Calculated properties

formula; space group; case; method; remark; result; expt.
GdGa3O6; Cm; +2.4% biaxial strain in the (001) plane; PBE; -; "highest spin magnetic moment among all atomic sites 6.765 μB; ΔE vs. the undeformed cell 10.14 meV/atom; avg. in-plane stress (+ = tension) 5.476 GPa"; -
LiCrS2; P-3m1; -; vdW-DF-cx; not the ground state; highest spin magnetic moment among all atomic sites 2.999 μB; ordered moment = 2.26 μB (for Cr, by neutron scattering)
CoBi2SnO6; R3; -; PBEsol; -; highest spin magnetic moment among all atomic sites 2.523 μB; -
tetragonal ordered NaMnAs0.5Sb0.5; P4mm; under uniaxial strain of +2.4% in the [110] direction; PBE0; -; highest spin magnetic moment among all atomic sites 4.179 μB; -
monoclinic cobalt silver indium arsenide (Co2AgInAs7); P21/m; -; PBE; -; highest spin magnetic moment among all atomic sites 0.000 μB; -
trigonal cesium lutetium vanadium oxide (Cs3LuV2O8); P-3m1; -; r2SCAN; -; highest spin magnetic moment among all atomic sites 0.000 μB; -
brunogeierite (GeFe2O4); -; ferromagnetic order; PBE+U; -; highest spin magnetic moment among all atomic sites 3.602 μB; GeFe2O4 (Fd-3m): ordered moment = 4.05 μB (for Fe, the largest amplitude of a modulated moment, at 1.8 K, by neutron diffraction, on a powder)
orthorhombic gadolinium palladium silicide (Gd2Pd3Si5); Ibam; -; PBE+U; -; highest spin magnetic moment among all atomic sites 6.910 μB; -
tetragonal europium platinum selenide (EuPt2Se3); P41212; -; PBE+U; -; highest spin magnetic moment among all atomic sites 6.750 μB; -
chromium chloride (CrCl3); -; 2D sheet; PBEsol; -; highest spin magnetic moment among all atomic sites 2.836 μB; -
Pb2V2O7; Imma; -; PBE+U; -; highest spin magnetic moment among all atomic sites 0.000 μB; -
tetragonal Gd2SiMoO8; I-4; -; PBEsol; -; highest spin magnetic moment among all atomic sites 6.787 μB; -